CuIn3K2Se6 (space group C2/c); DFT (PBE); lattice constant a 11.677 Å; lattice constant b 11.695 Å; lattice constant c 21.790 Å; cell angle β 97.89 degrees
mullite-type Bi2Fe4O9; r²SCAN+rVV10, corrected for spin-orbit coupling; energy of formation -1.5 eV/atom
AsSe3Tl3 (space group R3m), on the r2SCAN+rVV10 structure; hybrid DFT (HSE06); computed band gap 1.0 eV; vs experimental value: band gap 1.3 eV
B2Bi2O7Zn (space group Pba2); HSE06+D3; lattice constant a 10.752 Å; lattice constant b 10.916 Å; lattice constant c 4.866 Å; vs experimental value: a = 10.823, b = 11.016, c = 4.884 Å (293 K, diffraction, on the paper's own axes)
chalcopyrite GaLiTe2, on the r2SCAN+rVV10 structure; an optimally tuned hybrid with spin-orbit coupling; computed least direct gap 2.85 eV; vs experimental value: band gap 2.31 eV (chalcopyrite)
rock-salt RbI (space group Fm-3m); rev-vdW-DF2; computed band gap 3.7 eV; vs experimental value: band gap 6.1 eV (rocksalt)
rock-salt CaSe (space group Fm-3m), on the r2SCAN+rVV10 structure; LC-ωPBE; computed band gap 7.6 eV; vs experimental value: band gap 3.85 eV (NaCl type, single crystal, 2 K, indirect, X conduction band to Γ valence band)
CdCsGdSe3 (space group Cmcm); vdW-DF2; lattice constant a 4.449 Å; lattice constant b 16.315 Å; lattice constant c 11.591 Å; vs experimental value: a = 4.278, b = 15.832, c = 11.155 Å (153 K, diffraction, on the paper's own axes)
cubic CdF2; HSEsol; TO phonon at Γ 222 cm⁻¹; vs experimental value: zone-centre TO phonon 202 cm⁻¹ (fluorite, single crystal, 295 K)
B2 GaRu; r²SCAN0; energy of formation -0.5 eV/atom; vs experimental value: formation enthalpy -70.8 kJ/mol (powder, high-temperature direct synthesis calorimetry)
rock-salt BaO (space group Fm-3m); PBE+D3; static permittivity 84; vs experimental value: static permittivity 34 (dielectric measurement up to radio frequencies)
GeRu2V (space group Fm-3m); vdW-DF3-opt2; energy of formation -0.3 eV/atom
CoTa2O6 (space group P42/mnm); PBE0; energy of formation -2.7 eV/atom
GdPdBi (space group F-43m); optB86b-vdW; computed band gap 0.0 eV; vs experimental value: band gap 0.07 eV (polycrystal, thermal activation of resistivity above room temperature)
FeGeH6O6 (space group P1); DFT (r2SCAN); cohesive energy 4.09 eV per atom
N8Si5Sr2 (space group Pmn21); vdW-DF3-opt2; energy of formation -1.3 eV/atom
O6RbScSe2 (space group P63mc); hybrid DFT (HSE06); volume 17 Å³/atom; vs experimental value: volume 16.57 Å³/atom (298 K, diffraction)
alpha-O8P2Sr3 (space group R-3m); MS2; energy of formation -3.0 eV/atom; vs experimental value: formation enthalpy -985.4 kcal/mol (298 K)
In2S6Zn3 (space group P3m1); DFT (PBE); lattice constant a 3.912 Å; lattice constant c 18.464 Å; vs experimental value: a = 3.87, c = 18.9 Å (X-ray diffraction)
spinel Cr2Se4Zn; vdW-DF3-opt2; lattice constant a 10.503 Å; vs experimental value: a = 10.494 Å (spinel)
calcite-type CNiO3; r²SCAN0; volume 9 Å³/atom; vs experimental value: volume 9.05 Å³/atom (diffraction)
Cl4Te (space group C2/c); SCAN; volume 31 Å³/atom; vs experimental value: volume 30.23 Å³/atom (diffraction)
tetragonal Na3S4Sb; optB86b-vdW; volume 23 Å³/atom; vs experimental value: volume 23.39 Å³/atom (diffraction)
NdO3Sc (space group Pnma); BLYP; electronic permittivity 4.79
columbite CaNb2O6; PBE0; computed band gap 6.2 eV
B3Cd4O10Y (space group Cm), on the r2SCAN structure; QSGW; computed least direct gap 5.97 eV
F2Pb (space group Fm-3m); BLYP; bulk modulus 62 GPa; vs experimental value: bulk modulus 63 GPa (at 296 K, from adiabatic elastic data)
3R-Cl2Zr (space group R3m); RPBE (remark: it relaxed far from the starting structure); volume 28 Å³/atom; vs experimental value: volume 21.33 Å³/atom (diffraction)
cattierite (CoS2); rev-vdW-DF2; elastic constant C33 229 GPa; elastic constant C44 76.0 GPa; elastic constant C66 76.0 GPa
K2Mn(SO4)2·2H2O (space group P-1); HSEsol (remark: in its own antiferromagnetic order); net moment 0.0 μB/atom
Al4W (space group Cm); HSEsol; lattice constant a 5.221 Å; lattice constant b 17.643 Å; lattice constant c 5.189 Å; cell angle β 99.86 degrees
B2Co3Y (space group P6/mmm); vdW-DF2; volume 12 Å³/atom; vs experimental value: volume 11.11 Å³/atom (diffraction)